Formula  Space group  Case  measured  Functional  Volume [Å³/atom]
YTiO3  P63/mmc  -  YTiO3 (Pnma): volume = 11.47 Å³/atom (127 K, diffraction)  optB86b-vdW  12.7
RbV3(SO4)2(OH)6  R-3m  -  -  r2SCAN+U  10.6
Tl2TeI6  P2_1/c, #14  -  volume = 40.12 Å³/atom (diffraction)  r2SCAN+rVV10  40.1
Mg3FeO4(OH)  P-3m1, #164  -  -  r2SCAN+rVV10  9.6
Mn2Ni3Ge  R-3m, #166  -  -  r²SCAN  12.5
Cs34Sr7S24  P1, #1  -  -  r²SCAN  42.0
Ti2NbB6  P6/mmm, #191  non-spin-polarized  -  r²SCAN  8.8
RbKMnF6  F-43m  -  -  r2SCAN+U  16.0